Computed values

[PBE+D3(BJ)] W2S3Se (P3m1): a-axis length = 3.184 Å, lattice constant c = 12.30 Å, volumetric mass density = 8.348 g/cm^3, mean nearest-neighbour distance = 2.430 Å, average distance from W to its 6 nearest neighbors = 2.440 Å
[GGA-PBE] GeBiSbTe4, sheet: a-axis length = 4.298 Å, thickness between the outermost atoms = 11.22 Å
[r²SCAN] Zr3Ni3Sb4 (I-43d): a-axis length = 9.094 Å [expt.: a = 9.062 Å (295 K, diffraction)]
[GGA-PBEsol] CdHgPI (Pmm2), Al_Hg center, Al doping level: 25%: a-axis length = 4.419 Å, unit-cell parameter b = 4.458 Å, lattice constant c = 6.298 Å, mean distance between the dopant and its 2 nearest neighbours = 2.361 Å, atomic volume change ΔΩ/Ω_0 = -1.357 %
[GGA-PBE] GaB2P3 (P21): a-axis length = 3.383 Å, unit-cell parameter b = 5.657 Å, lattice constant c = 9.189 Å
[GGA-PBEsol] Ta3Pb (Pm-3n), Nb_Ta center, Nb doping level: 16.7%: a-axis length = 5.309 Å, mean distance between the dopant and its 14 nearest neighbours = 3.089 Å, atomic volume change ΔΩ/Ω_0 = -0.026 %
[PBE+D3(BJ)] TiSn2Se6 (P-3m1): a-axis length = 3.739 Å, lattice constant c = 17.92 Å
[GGA-PBEsol] In6AlP2As5 (Cm), Pb_In center (site 1 of 6), Pb doping level: 8.33%: a-axis length = 18.49 Å, unit-cell parameter b = 4.241 Å, lattice constant c = 10.40 Å, mean distance between the dopant and its 4 nearest neighbours = 2.746 Å, atomic volume change ΔΩ/Ω_0 = 1.675 %